Simulation summary

crystal & symmetry & theory & result & lab value \\
\hline
RbAuI3 & C2/m & HSEsol & average volume per atom 40.3 Å^3/atom & volume = 40.85 Å³/atom (295 K, diffraction) \\
VMnRh$_2$ & Fm$\bar{3}$m & DFT-r2SCAN & ρ 9.34 g/cm³; atomisation energy per atom 5.12 eV/atom; DOS at the Fermi level 0.71 per eV per atom & - \\
Li$_4$SmTl$_3$ & Cc & DFT-r2SCAN & formation energy per atom -0.29 eV/atom & - \\
RbBaSrCd$_6$ & Imm2 & DFT-r2SCAN & formation energy per atom -0.25 eV/atom & - \\
scandium arsenate & P2/c & DFT-r2SCAN & average volume per atom 10.3 Å^3/atom & - \\
B33 ZrPd & - & DFT-r2SCAN & magnetic moment per atom 0.00 μB/atom & - \\
potassium fluorotitanate & P$\bar{3}$m1 & DFT-HSE06 & average volume per atom 15.1 Å^3/atom & volume = 14.63 Å³/atom (diffraction) \\
ZrSeS & P3m1 & r2SCAN+D4 & ρ 4.55 g/cm³; ΔE vs. competing phases 0 meV/atom & - \\
EuGeSbO$_6$ & P312 & DFT-r2SCAN & ρ 6.50 g/cm³; atomisation energy per atom 5.01 eV/atom & - \\
YbNi$_3$Si$_2$ & P6/mmm & DFT-PBE & formation energy per atom -0.64 eV/atom & - \\
ordered CuGa$_{0.5}$Al$_{0.5}$Se$_2$ & P$\bar{4}$2c & DFT-r2SCAN & ρ 5.16 g/cm³; ΔE vs. competing phases 7 meV/atom; atomisation energy per atom 3.70 eV/atom & - \\
rubidium disulfide & Immm & HSEsol & average volume per atom 36.0 Å^3/atom & Rb2S2 (R-3m): volume = 39.38 Å³/atom (diffraction) \\
(P$_4$)(NH$_3$) & Cm & r2SCAN+D4 & formation energy per atom -0.05 eV/atom & - \\
MnBe2B2 & I4/mmm & DFT-r2SCAN & magnetic moment per atom 0.00 μB/atom & - \\
Li$_4$Mn$_2$Sb$_3$ & Imm2 & DFT-r2SCAN & magnetic moment per atom 1.00 μB/atom & - \\
KHfTi$_2$O$_6$ & P2$_1$ & r2SCAN+U & average volume per atom 11.4 Å^3/atom & - \\
cesium silver bismuth chloride & P$\bar{3}$m1 & r2SCAN+rVV10 & formation energy per atom -1.63 eV/atom & - \\
Sc$_2$CoNi & Fm$\bar{3}$m & DFT-PBE & formation energy per atom -0.42 eV/atom & - \\
MnCrO$_3$(OH) & P2$_1$ & r2SCAN+U & formation energy per atom -1.85 eV/atom & - \\
lead metasilicate & R3m & DFT-HSE06 & computed VBM–CBM gap 5.01 eV & - \\
As3SeS5I & P1 & r2SCAN+D4 & ρ 3.36 g/cm³; ΔE vs. competing phases 91 meV/atom & - \\
ordered Rb$_{0.5}$K$_{0.5}$CuF$_3$ & P4/m & DFT-r2SCAN & average volume per atom 13.7 Å^3/atom & - \\
NaFe2F6 & P2 & r2SCAN+U & average volume per atom 12.5 Å^3/atom & - \\
Tl$_2$VF$_6$ & I4/mmm & r2SCAN+U & formation energy per atom -2.62 eV/atom & - \\
K$_2$SiP$_2$ & Ibam & r2SCAN+rVV10 & average volume per atom 26.6 Å^3/atom & - \\
LaCuSi & P6$_3$/mmc & DFT-PBE & magnetic moment per atom 0.00 μB/atom & - \\
KVCl$_6$ & F$\bar{4}$3m & r2SCAN+rVV10 & formation energy per atom -1.52 eV/atom & - \\
Sc$_4$Rh$_7$Si$_6$ & Im$\bar{3}$m & DFT-r2SCAN & formation energy per atom -1.11 eV/atom & - \\
NaNO2 & Imm2 & DFT-HSE06 & average volume per atom 13.5 Å^3/atom & volume = 13.92 Å³/atom (diffraction) \\
CuGaCl$_4$ & P$\bar{4}$2c & DFT-r2SCAN & average volume per atom 24.9 Å^3/atom & volume = 24.90 Å³/atom (288 K, diffraction) \\
VMnP8 & C2 & r2SCAN+rVV10 & formation energy per atom -0.37 eV/atom & - \\
monoclinic KBiF4 & P21 & DFT-r2SCAN & computed lowest direct bandgap 5.70 eV & - \\